Simulation summary

Compound  Symmetry  System  Method  Remark  Result  measured
Sc4ZrPd5  P4/mmm  -  r²SCAN  -  density of states within about 0.2 eV of the Fermi level 0.733 states/eV per atom  -
In4TeSe2S  Pm  Ge substituting for In (site 4 of 8), 1 in 16  r²SCAN+D3(BJ)  -  lattice constant a 7.033 Å; lattice constant b 4.068 Å; lattice constant c 17.03 Å; mean distance from the doped site to its 4 nearest neighbours 2.593 Å; change in volume per atom -0.202 %  -
rock-salt CaO  No. 225  germanium substituting for oxygen (Ge_O), 6.25% Ge  r²SCAN  -  calculated widest gap near the Fermi level 1.397 eV; calculated gap between filled and empty levels 0.000 eV  undoped CaO (Fm-3m): band gap 7.0 eV
Sb4AsTe7  P-3m1  Ge substituting for As, 1 in 4  PBEsol+D3(BJ)  doubtful: it includes the strain energy of another functional's geometry  substitution energy -0.57 eV  -
tetragonal MgB2S4  No. 87  neutral boron-site vacancy (V_B), 56-atom cell  r²SCAN  -  mean outward shift of the defect site's first shell of neighbours 0.232 Å; largest shift of a host atom 1.327 Å  -
monoclinic Hf5Zr3N4  No. 8  -  PET-OMAD-S (machine-learned potential)  -  bulk modulus 160 GPa  -
Mo2C  Pnnm  (010) surface, 7.8 Å film  HISS+SOC  -  calculated band gap 0.00 eV  bulk MoC0.5 (alloy, β, hexagonal, P63/mmc): band gap 0 eV (a metal, no gap)
Ni3Cu2  R-3m  -  r²SCAN  -  calculated band gap 0.00 eV  -
tetragonal BaSrPo2  No. 123  -  PBEsol+D3  -  elastic Debye temperature 165.4 K  -
(010)-oriented monoclinic ScAlO3 surface  No. 11  11.3 Å film  GGA-PBEsol  -  calculated smallest direct gap 3.847 eV  -
orthorhombic Ba2LaAcO4I2  No. 38  -  r²SCAN  -  density 5.952 g/cm³; mean distance to the nearest neighbour 2.689 Å; lattice constant a 6.108 Å; lattice constant b 6.107 Å; lattice constant c 14.34 Å; mean distance from Ac to its 4 nearest neighbours 2.421 Å  -
Zr2Cu2Zn  P4/mbm  Hg substituting for Zn, 1 in 6  r²SCAN  -  lattice constant a 6.914 Å; lattice constant c 3.564 Å; mean distance from the doped site to its 4 nearest neighbours 2.758 Å; change in volume per atom 0.794 %  -
Fe2Pd6CuAg  Cm  -  EAM (force field)  -  elastic Debye temperature 286.8 K  -
trigonal Ag2Cu  No. 156  indium substituting for silver (In_Ag) (site 6 of 6), 1 in 24  GGA-PBEsol  -  density of states within about 0.4 eV of the Fermi level 0.290 states/eV per atom  -
cubic Hf3ZrTi4Mn4Ru4  No. 215  -  MACE-MPA-0 (machine-learned potential)  -  shear modulus (Hill average) 78.01 GPa; Young's modulus (Hill average) 202.5 GPa; highest zone-centre vibration of the computed cell 257.2 cm⁻¹; energy of mixing from ZrTiMnRu and HfTiMnRu in the F-43m structure 0.010 meV/atom; Poisson's ratio (Hill average) 0.298; longitudinal speed of sound in a polycrystal 5.288 km/s  -
tetragonal Nb5Pd2  No. 139  neutral palladium on the niobium site (Pd_Nb) (next to 9 Nb and 5 Pd), 35-atom cell, Nb-rich  r²SCAN+SOC  doubtful: it includes the strain energy of another functional's geometry  formation energy 1.01 eV  -